Crystal; Symmetry; Functional; E_f [eV atom⁻¹]; observed
trirutile NiTa2O6; -; r2SCAN+U; -2.8; -
Mn5Si3-type Ti5Si3; -; DFT-r2SCAN; -0.8; formation enthalpy = -138 kcal/mol (298 K)
Ca(OH)2; P-3m1; DFT-HSE06; -1.9; formation enthalpy = -987 kJ/mol (298 K)
YNiAl2; Cmcm; HSEsol; -0.7; -
USi3; Pm-3m; DFT-PBEsol; -0.4; formation enthalpy = -31.2 kcal/mol (298 K)
fluorite-type AuGa2; -; optB86b-vdW; -0.2; -
C15 YIr2; -; HSE06+D3; -0.9; formation enthalpy = -178.2 kJ/mol, or -0.6156 eV/atom (powder, direct synthesis calorimetry at 1473 K)
iridarsenite (IrAs2); -; r2SCAN0; -0.7; -
tetragonal PbTiO3; -; optB88-vdW; -2.6; formation enthalpy = -286.5 kcal/mol (distorted CaTiO3 type, 298 K)
La4Cu6MnS10; P-1; PBE0; -1.5; -
vacancy-ordered double perovskite Cs2SnI6; -; r2SCAN, corrected for spin-orbit coupling; -1.1; -
GdSi; Pnma; HSE06+D3; -1.0; -